Calculations on ordered ScAl₀.₅Ga₁.₅ [R3̄m, no. 166] with PET-OMAD-S (machine-learned potential) yield an isotropic shear modulus μ (Hill approximation) of 57.45 GPa, a VRH Young's modulus of 140.2 GPa, a highest zone-center phonon frequency of the computed cell of 380.7 cm-1, a ΔH_mix relative to ScAl₂ (Fd3̄m) and ScGa₂ (Fd3̄m) of -15.81 meV atom⁻¹, a Poisson's ratio from the Hill-averaged bulk and shear moduli of 0.221 and a longitudinal wave velocity of the polycrystalline aggregate of 5.504 km/s. With DFT (PBE), we obtain for the Ga(Ge) defect in PdNiGeSi [Pmn2₁, no. 31] (1 out of 8) (remark: doubtful: it includes the strain energy of another functional's geometry) a substitutional energy of -0.39 eV. In the lab, GaP (P63mc) shows a band gap of 2.19 eV (nanostructure, film, 10 K, photoluminescence excitation). Calculations on the (101̄0) surface of 2H-gallium(III) phosphide (9.9 Å slab) with HSE06@PBE yield a calculated energy band gap of 2.10 eV. With DFT (PBE), we obtain for Hf substituting for Zr in Zr2MoRh3 [R-3m] (under -1.5% of biaxial strain in the (0001) plane ({111} on the underlying cubic axes), 1 in 8) an a-axis length of 5.265 Å, a lattice parameter c of 12.55 Å, a mean dopant-site bond length (CN = 16) of 3.088 Å and a volume change per atom of -0.084 %. With r2SCAN meta-GGA, we obtain for the (001) surface of FeSi-type osmium monosilicide (4.7 Å slab) an E_vac − EF of 5.10 eV. Experiment gives CoFe (Pm-3m) a volume of 11.66 Å³/atom (diffraction). With DFT (PBEsol), we obtain for CoFe [Cmme, no. 67] a V/N of 10.9 Å³ per atom. Calculations on an ultrathin sheet of BiSb₃Se₂Te₄ with DFT (PBE) yield an electron band mass of 0.10 m_0. With PBE+D3(BJ), we obtain for an ultrathin sheet of Bi₂Sb₄Se₃Te₆ an electron affinity (EA) of 4.46 eV. Calculations on the V(In)⁰ defect (next to 4 P) in ordered InP₀.₈Sb₀.₂ [I4̄, no. 82] (supercell size: 30 atoms) with DFT (PBEsol) (remark: doubtful) yield a total spin moment ms of the cell of 0.366 Bohr magnetons and a largest local magnetic moment (spin contribution) of 0.025 Bohr magnetons. With rev-vdW-DF2, we obtain for an ultrathin sheet of PtPdSe₂S₂ [Pc, no. 7] (2-layer) a calculated minimum vertical band gap of 1.173 eV. Calculations on Ga substituting for Si (site 1 of 2) in Sr3LaSi8 [R32] (1 in 16) with r2SCAN meta-GGA yield a N(E) within ~0.4 eV of EF of 0.263 states/eV per atom. Calculations on the (001) surface of Hf₂ZrCN₂ [I4/mmm, no. 139] (13.9 Å slab) with DFT (PBE) yield an average nearest-neighbour interatomic distance of 2.252 Å, a slab thickness d between the centres of the outermost atoms of 11.66 Å and a minimum distance between any two atoms of 2.173 Å. With DFT (PBE), we obtain for ordered Cs₀.₅Rb₀.₅Cl [P4/mmm, no. 123] (ε_biaxial = +2%, strain plane (001)) a calculated width of the largest electronic gap close to EF of 4.684 eV and a calculated HOMO-LUMO gap of 4.684 eV. With DFT (PBEsol), we obtain for the (112̄0) surface of Al₃N₂As [P3m1, no. 156] (8.2 Å slab) an electron affinity (EA) of 4.12 eV. Calculations on the (001) surface of gallium antimonide [Pa3̄, no. 205] (7.5 Å slab) with DFT (PBE) yield an average nearest-neighbour interatomic distance of 2.659 Å, a slab thickness d between the centres of the outermost atoms of 6.251 Å and a minimum distance between any two atoms of 2.648 Å. With PBE+D3(BJ), we obtain for Ti₃F₆Br₄Cl₂ [C2/m, no. 12] a V/N of 24.1 Å³ per atom.